Calculated properties

In2CdMnCl6 (space group R3, rhombohedral) / PBE / net magnetization: 0.50 μB per atom
Cu3MnSb2 (space group P4mm) / PBE / net magnetization: 0.63 μB per atom
MoFeB (space group Fmmm, orthorhombic), (001) biaxial strain, ε = +3% / LDA / net magnetization: 0.00 μB per atom
CrFeBAs (space group Pmn21, orthorhombic) / PBE (remark: doubtful) / net magnetization: 0.55 μB per atom
bcc Fe (space group Im-3m) / PBE / net magnetization: 2.20 μB per atom; vs experimental value: saturation moment per atom 2.22 μB (magnetization)
B2 MnAu (space group Pm-3m, cubic) / PBE / net magnetization: 0.00 μB per atom
FeGeSi (space group Fmmm, orthorhombic) / LDA / net magnetization: 0.00 μB per atom
MnZnS2 (space group Cm, monoclinic), (001) biaxial strain, ε = +0.5% / HSE06 / net magnetization: 0.00 μB per atom
Fe2Ni2N (space group P4/mmm), +1.2% biaxial strain in the (001) plane / PBE / net magnetization: 1.27 μB per atom
Li2CoSe2 (space group P-4m2, tetragonal) / PBEsol (remark: not the ground state) / net magnetization: 0.52 μB per atom
K5Mn2FeO6 (space group I-42d) / PBE+U / net magnetization: 0.36 μB per atom
La2TiBiO6 (space group P4/mmm) / PBE / net magnetization: 0.06 μB per atom
Fe2Co3Pd3 (space group P-4m2) / PBEsol / net magnetization: 1.48 μB per atom
BaFeO3 (space group Pm-3m, cubic), spins antiparallel between neighbouring (110) planes / HSE06 / net magnetization: 0.04 μB per atom; vs experimental value: BaFeO3 (cubic perovskite, Pm-3m): saturation moment per atom 0.7 μB (powder, in a saturating field, magnetisation)
FePdAgIn (space group F-43m) / PBEsol / net magnetization: 0.79 μB per atom
Nb4CrSi3 (space group I4/mcm) / PBE / net magnetization: 0.00 μB per atom
NiWO4 (space group P2/c, monoclinic), ε_[100] = +2%, uniaxial / BLYP (remark: not the ground state) / net magnetization: 0.33 μB per atom
NiMn (space group P4/mmm, tetragonal), uniaxially strained by +1.5% along [001], zero transverse strain / PBEsol / net magnetization: 0.00 μB per atom
spinel CoRh2O4, (001) biaxial strain, ε = +2% / BLYP / net magnetization: 0.00 μB per atom
Tb2BiO2 (space group I4/mmm, tetragonal) / PBE / net magnetization: 2.37 μB per atom
CrVO4-type PVO4, ε_[100] = -3.6%, uniaxial / PBEsol0 (remark: not the ground state) / net magnetization: 0.33 μB per atom
Hf2VSnSe8 (space group P-3m1, trigonal), [11-20], [1-100] shear strain component = +4.5% / PBE / net magnetization: 0.09 μB per atom
TiW2NbCo8 (space group P3m1, trigonal) / r2SCAN (remark: doubtful) / net magnetization: 1.14 μB per atom
MnBi2Se2Te2, 2D sheet / LDA / net magnetization: 0.71 μB per atom